Formula	Symmetry	System	Theory	Remark	Result	experiment
Pt₅GeP	P4/mmm	-	r²SCAN	-	N(E) within ~0.2 eV of EF 0.414 states/eV per atom	-
Co3Cu3Sb2	Amm2	-	GGA-PBEsol	-	N(E) within ~0.2 eV of EF 0.928 states/eV per atom; degree of spin polarisation around EF -33.96 %; maximum atom-resolved spin moment 0.960 Bohr magnetons	-
Sc2Ti3N4	P-3m1	on the lattice of Sc2Zr3N4	r²SCAN	doubtful	N(E) within ~0.2 eV of EF 0.490 states/eV per atom	-
Fe3Sn	Pm-3n	-	GGA-PBEsol	-	N(E) within ~0.2 eV of EF 0.739 states/eV per atom; degree of spin polarisation around EF -29.27 %; maximum atom-resolved spin moment 2.404 Bohr magnetons	Fe3Sn (P63/mmc): ordered moment = 2.27 μB (single crystal, for Fe, 2 K, SQUID saturation magnetisation per Fe)
Sr₃N₂	P3̄m1	-	SOGGA	-	N(E) within ~0.2 eV of EF 0.831 states/eV per atom	-
BaTaP₂	R3̄m	-	r2SCAN+SOC	-	N(E) within ~0.2 eV of EF 0.554 states/eV per atom; average band velocity magnitude at EF 4.258 10⁵ m/s	-
TlCuO2	P63/mmc	+3% biaxial strain in the (0001) plane	GGA-PBEsol	doubtful: the average over energy may be far from the value at the Fermi level itself, and can even change the other way	N(E) within ~0.2 eV of EF 0.655 states/eV per atom	-
Co4Al2Si3Ge	Cm	at 10 GPa	GGA-PBEsol	-	N(E) within ~0.2 eV of EF 0.281 states/eV per atom	-
TaPt2S3Se3	Cm	+3.6% biaxial strain in the (100) plane	rev-vdW-DF2	-	N(E) within ~0.2 eV of EF 0.513 states/eV per atom; energy relative to the unstrained structure 11.62 meV per atom; average in-plane normal stress (+ tensile, − compressive) 2.401 GPa	-
PtCu₈	I4/mmm	-	DFT-LDA	-	N(E) within ~0.2 eV of EF 0.289 states/eV per atom	-
AuCu₄Ag₂In₂	C2/m	-	SOGGA	-	N(E) within ~0.2 eV of EF 0.268 states/eV per atom	-
perovskite-type CeRh₃B	-	-	r²SCAN	doubtful: the average over energy may be far from the value at the Fermi level itself, and can even change the other way	N(E) within ~0.2 eV of EF 2.672 states/eV per atom	-
HfAg3	P4/nmm	-	MS-B86bl	-	N(E) within ~0.2 eV of EF 0.419 states/eV per atom	-
Pd3Cu7	C2/m	+2.4% uniaxial strain along [001]	r²SCAN	-	N(E) within ~0.2 eV of EF 0.309 states/eV per atom; energy relative to the unstrained structure 3.525 meV per atom; uniaxial stress (tension positive) 3.428 GPa	-
Mn₅Fe₂Co₃	P4/mmm	-2% (100) biaxial strain	GGA-PBEsol	doubtful: the average over energy may be far from the value at the Fermi level itself, and can even change the other way	N(E) within ~0.2 eV of EF 0.965 states/eV per atom	-
W₂Mo	Cmcm	+2.4% (001) biaxial strain, out-of-plane dimension fixed	r²SCAN	-	N(E) within ~0.2 eV of EF 0.448 states/eV per atom; average in-plane normal stress (+ tensile, − compressive) 14.79 GPa	-